DFT results

Calculations on the point defect As_P in Zn₂PBr (space group P3m1) (1-in-9 replacement) with DFT-r2SCAN yield a unit-cell edge length a of 3.996 angstrom, a lattice constant c of 6.989 angstrom, an average of the 4 shortest interatomic distances from the doping site of 2.372 angstrom and a relative change in volume per atom of 0.773 %. With DFT-PBE, we obtain for the (11-20) surface of Ga2GeTe (space group R3m) (8.3 Å film) a calculated minimum vertical band gap of 0.820 eV. With DFT-PBE, we obtain for hcp rhenium (space group P6₃/mmc) a calculated band-gap energy of 0.00 eV. In experiments on it, the band gap is 0 eV (a metal, no gap). With rVV10, we obtain for the point defect In_W (site 1 of 3) in ordered W₀.₇₅Mo₀.₂₅Se₁.₇₅Te₀.₂₅ (space group Cm) (1-in-6 replacement) a unit-cell edge length a of 27.77 angstrom, a b-axis lattice constant of 3.407 angstrom, a lattice constant c of 5.937 angstrom, an average of the 6 shortest interatomic distances from the doping site of 2.800 angstrom and a relative change in volume per atom of 3.632 %. With MS2, we obtain for the point defect Al_Si (next to 4 Si) in GeSi₂ (space group P3m1) (1-in-16 replacement) (remark: doubtful: it includes the strain energy of another functional's geometry) a ΔE_sub of 0.90 eV. Calculations on TiMoCoAu (space group P4mm) with DFT-PBE yield a formation energy per atom of -0.12 eV per atom. With DFT-r2SCAN, we obtain for a (001)-oriented rock-salt aluminum arsenide surface (space group Fm-3m) (10.5 Å thick) a mean NN distance of 2.548 angstrom, a film thickness measured between the outermost atomic centers of 8.166 angstrom and a shortest interatomic contact of 2.516 angstrom. Calculations on a (010)-oriented TiTaSi₄ surface (space group P2₁/m) (3.6 Å thick) with DFT (LDA) yield a near-Fermi-level density of states (DOS, window half-width ≈ 0.2 eV) of 0.594 states/eV per atom. Calculations on the point defect Ti_Ga in ordered Sc₀.₅In₀.₂₅Ga₀.₂₅N (space group I4/mmm) (1-in-4 replacement) with DFT-PBE yield a ΔE_sub of -3.46 eV. With DFT-PBEsol, we obtain for tetragonal strontium titanate a calculated width of the largest electronic gap close to EF of 1.970 eV and a calculated HOMO-LUMO energy gap ΔEHL of 1.970 eV. Experiment gives it a band gap of 3.22 eV (perovskite, single crystal, 8 K, photoluminescence). With DFT-r2SCAN, we obtain for the point defect S_N in Ti₂CN (space group Pmmn) (1-in-8 replacement) a ΔE_sub of 2.44 eV. With DFT-PBEsol, we obtain for a thin film exposing the (110) face of iron platinum (FePt) (t_film ≈ 11 Å, surface ∥ parent {100}_cubic, outermost Fe → Mn) a net spin moment of 1.78 μ_B/atom. With DFT-PBE, we obtain for omega-phase titanium a near-Fermi-level density of states (DOS, window half-width ≈ 0.2 eV) of 0.969 states/eV per atom and an average Fermi velocity of 2.118 10⁵ m/s. With MACE-MPA-0 (machine-learned potential), we obtain for the neutral point defect Cuᵢ in In₂AlAs₃ (space group Cm) (30-atom simulation cell, with respect to the elemental phases) a ΔEf of 1.24 eV. With PBE+D3(BJ), we obtain for an atomically thin sheet of kawazulite (Bi₂Te₂Se) (1 monolayer) a cleaving energy of 0.43 J/m2. Calculations on ordered InP₀.₅As₀.₅ (space group P2₁3) with DFT-PBE yield a Voigt-Reuss-Hill Poisson ratio ν_VRH of 0.267 and an empirically predicted hardness HV of 4.285 GPa. Calculations on a (11-20)-oriented ordered CuIn₀.₅Al₀.₅O₂ surface (space group P-3m1) (6.2 Å thick) with DFT-PBE yield an ionization energy of 4.75 eV. Calculations on a neutral N vacancy (next to 3 Si) in Ge3Si3N8 (space group R3) (28-atom cell) with DFT-PBE yield a total magnetic moment per cell of 1 Bohr magnetons and a highest spin moment of any atom of 0.096 Bohr magnetons. Calculations on a (100)-oriented BaCa₂As₂ surface (space group Cmc2₁) (6.9 Å thick) with DFT-PBEsol yield an electron affinity of 3.18 eV. With DFT (LDA), we obtain for GeBiSbTe₄ (space group R3m) an elastic stiffness c13 of 28.38 GPa, an elastic stiffness c33 of 55.16 GPa, an elastic stiffness c44 of 37.44 GPa and a Voigt-Reuss-Hill Poisson ratio ν_VRH of 0.224. With PET-OMAD-S (machine-learned potential), we obtain for a (010)-oriented ordered Mg₀.₅Zn₀.₅O surface (space group Cmmm) (11.8 Å thick) a γ_surf of 3.24 J/m2. Calculations on a (010)-oriented Ni₂GaBi surface (space group Pmc2₁) (6.0 Å thick) with SevenNet-l3i5 (machine-learned potential) yield a γ_surf of 0.41 J/m2. Calculations on the (100) surface of GaAl4As5 (space group Imm2) (6.0 Å film) with DFT-PBEsol yield a mean NN distance of 2.446 angstrom, a film thickness measured between the outermost atomic centers of 4.502 angstrom and a shortest interatomic contact of 2.429 angstrom. Calculations on a (110)-oriented CoPt₂Ni surface (space group Pmmm) (6.4 Å thick) with SevenNet-0 (machine-learned potential) yield a γ_surf of 1.85 J/m2.